First-principles data

MS2 gives V2ReRu (Fm-3m) a volume of 13.4 Å³/atom.
GGA-PBE gives intermetallic Cd3Pr (R-3m, rhombohedral) a volume of 25.0 Å³/atom.
MACE-MPA-0 (machine-learned potential) predicts that niobium tungsten molybdenum germanide (NbWMo2Ge8) (Pmmm, orthorhombic) has a volume of 15.8 Å³/atom.
PET-OMAD-S (machine-learned potential) gives tantalum oxide (Ta2O5) (Pmmn, orthorhombic) (-1% (001) biaxial strain) a volume of 13.6 Å³/atom. When unstrained Ta2O5 (Pmmm) is measured, the volume is 12.73 Å³/atom (diffraction).
SevenNet-l3i5 (machine-learned potential) predicts that barium zinc silicide (BaZn4Si3) (P4/mmm, tetragonal) has a volume of 19.5 Å³/atom.
PET-OMat-S (machine-learned potential) predicts that iridium platinum silicide (IrPtSi2) (Pmm2, orthorhombic) has a volume of 14.4 Å³/atom.
rev-vdW-DF2 predicts that bismuth iron oxide (BiFeO3) (P4mm, tetragonal) (+0.8% (001) biaxial strain) has a volume of 13.2 Å³/atom. When unstrained BiFeO3 (R3c) is measured, the volume is 12.36 Å³/atom (296 K, diffraction).
GGA-PBE gives zirconium indium sulfide (Zr2InS3) (P-3m1, trigonal) (at a pressure of 1 GPa) a volume of 21.6 Å³/atom.
SevenNet-0 (machine-learned potential) gives zabuyelite (Li2CO3) (C2/c, monoclinic) (+1.6% (001) biaxial strain) a volume of 10.4 Å³/atom. In experiments on unstrained Li2CO3 (C2/c), the volume is 9.88 Å³/atom (diffraction).
SevenNet-0 (machine-learned potential) predicts that Co2GeSi (P21) (-0.5% biaxial strain in the (001) plane) has a volume of 11.6 Å³/atom.
rVV10 predicts that HfSi3C2Ge2 (P3m1, trigonal) has a volume of 15.6 Å³/atom.
PET-OMAD-S+D3(BJ) (machine-learned potential) gives ordered In0.5Ga0.5Se (P-6m2, hexagonal) (+1.6% (0001) biaxial strain) a volume of 25.7 Å³/atom.